MACE-MPA-0 (machine-learned potential) predicts that AlScBi$_2$O$_6$ (space group P4/mmm, tetragonal) has a mean atomic volume of 12.4 Å³/atom.
GGA-PBE gives PtMoS$_4$ (space group P-6m2, hexagonal) (uniaxial strain ∥ [11-20]: +1.6%, transverse dimensions constant) an electronic DOS in a window of about ±0.2 eV centered on the Fermi energy of 0.515 states/eV per atom.
MACE-MPA-0 (machine-learned potential) gives Cd4AgGaO6 (space group P2/m) a heat of formation of -1.10 eV per atom.
r²SCAN gives spinel cadmium aluminum selenide a mean atomic volume of 22.9 Å³/atom. When CdAl2Se4 (I-4) is measured, the volume is 25.20 Å³/atom (diffraction).
r²SCAN gives ZrTaC (space group P3m1, trigonal) (with the lattice vectors of TaVC) a mean NN distance of 2.123 Å and an average Zr-site bond length (3 nearest neighbors) of 2.176 Å.
GGA-PBE predicts that brownmillerite In$_2$Sr$_2$O$_5$ (space group Ima2, orthorhombic) has a mean atomic volume of 16.4 Å³/atom. Experiment gives In2Sr2O5 (Ima2) a volume of 15.46 Å³/atom (diffraction).
EAM (force field) gives cubic Laves phase Cu$_2$Mg (at 5 GPa) a mean atomic volume of 14.6 Å³/atom. In the lab, Cu2Mg (Fd-3m) at ambient pressure shows a volume of 14.42 Å³/atom (diffraction).
r2SCAN+rVV10 predicts that Na2OsO4 (space group P-62m) (remark: doubtful: it includes the strain energy of another functional's geometry) has a heat of formation of -1.54 eV per atom.
GGA-PBE gives cubic double perovskite AlSr$_2$SbO$_6$ a reciprocal of the direction-averaged inverse hole effective mass of 0.960 m₀.
GGA-PBE gives a 2D slab of MoWS$_4$ (uniaxial strain of -1.5% in the sheet plane, transverse to the shortest primitive vector) a unit-cell edge length a of 3.201 Å, a lattice constant b of 5.445 Å, a mean NN distance of 2.406 Å, a vertical distance between the top and bottom atoms of 3.145 Å, a d$_{min}$(S–first shell) of 2.402 Å and a d$_{max}$ from S to its first coordination shell of 2.420 Å.
GGA-PBE predicts that W$_2$Ta$_3$C$_5$ (space group I4/mmm, tetragonal) (biaxially strained by +0.8% in the (001) plane) has an out-of-plane strain normal to (001) of -0.313 %.
GGA-PBEsol predicts that a 2D slab of MnPTe$_3$ (remark: doubtful: it includes the strain energy of another functional's geometry) has a heat of formation of 0.07 eV per atom.
GGA-PBE gives a 2D slab of GaInS$_2$ (uniaxially strained by +0.5% along a shortest lattice vector) an E$_{strain}$ of 0.107 meV atom⁻¹ and a uniaxial stress (tension positive) of 0.312 N/m.
rev-vdW-DF2 predicts that Zn$_2$MgO$_3$ (space group P3m1, trigonal) (at 4 GPa) has a m$_e$* of 0.21 m₀.
WC predicts that SnTiSr$_2$O$_6$ (space group Fm-3m, cubic) has a calculated band gap of 3.15 eV.
r2SCAN+D3(BJ) predicts that zinc-blende gallium arsenide (space group F-43m, cubic) (at 4 GPa) has a calculated E$_g$ (direct) of 1.475 eV. In the lab, GaAs (sphalerite, F-43m) at ambient pressure shows a band gap of 1.42 eV (298 K).
PET-MAD-S 1.6+D3(BJ) (machine-learned potential) gives AlIn$_4$Sb$_5$ (space group R3m, rhombohedral) a shear modulus (VRH average) of 22.10 GPa, a Young's modulus E in the Hill approximation of 57.17 GPa, an elastic stiffness constant C$_{11}$ of 79.90 GPa, an elastic stiffness constant C$_{12}$ of 31.14 GPa, an elastic stiffness constant C$_{13}$ of 26.56 GPa and an elastic stiffness constant C$_{33}$ of 87.04 GPa.
GGA-PBE gives RuNbPb$_2$O$_6$ (space group P4/mmm, tetragonal) (-2.25% (001) biaxial strain, out-of-plane dimension fixed) an electronic DOS in a window of about ±0.2 eV centered on the Fermi energy of 0.263 states/eV per atom, a spin polarisation in the vicinity of the Fermi level of -42.75 %, a highest spin magnetic moment among all atomic sites of 0.812 Bohr magnetons, an E$_{strain}$ of 19.94 meV atom⁻¹ and a ⟨σ$_∥$⟩ (tension positive) of -10.94 GPa.
MACE-MPA-0 (machine-learned potential) gives Hg$_2$CdMg$_2$Te$_5$ (space group I-4m2, tetragonal) a compression modulus of 34 GPa.
PW91 predicts that Ag$_7$Pd (space group Pmm2, orthorhombic) has a calculated band gap of 0.00 eV.
GGA-PBEsol predicts that indium antimonide (InSb) (space group Cmcm, orthorhombic) has an electronic DOS in a window of about ±0.4 eV centered on the Fermi energy of 0.380 states/eV per atom and an energy relative to the rock-salt phase of -27.54 meV atom⁻¹.
GFN1-xTB (tight binding) predicts that B1 lead selenide (+2% (001) biaxial strain, out-of-plane dimension fixed) has an E$_{strain}$ of 17.76 meV atom⁻¹ and a ⟨σ$_∥$⟩ (tension positive) of 5.199 GPa.
LDA gives niobium (Nb) (space group Im-3m, cubic) a mean atomic volume of 17.1 Å³/atom. Experiment gives it a volume of 18.07 Å³/atom (diffraction).
revTPSS gives BiSn (space group Cmce, orthorhombic) an electronic DOS in a window of about ±0.2 eV centered on the Fermi energy of 0.551 states/eV per atom.